* Be2 Cd3 S1 Se4 (I-4m2), (001) biaxial strain, ε = +3%: PET-OMat-S+D3(BJ) (machine-learned potential) energy relative to the unstrained cell 8.067 meV/atom, mean in-plane stress, positive in tension 1.886 GPa
* intermetallic Cr3W6Mo2 (C2/m): r²SCAN volume 15 Å³/atom
* C28H30O2S2 (P-1), at p = 2 GPa: rVV10 volume 8 Å³/atom [experiment: C28H30O2S2 (P-1) at ambient pressure: volume 9.95 Å³/atom (293 K, diffraction)]
* NaAgH2S2 (Pm): GGA-PBEsol electron effective mass 0.27 m_e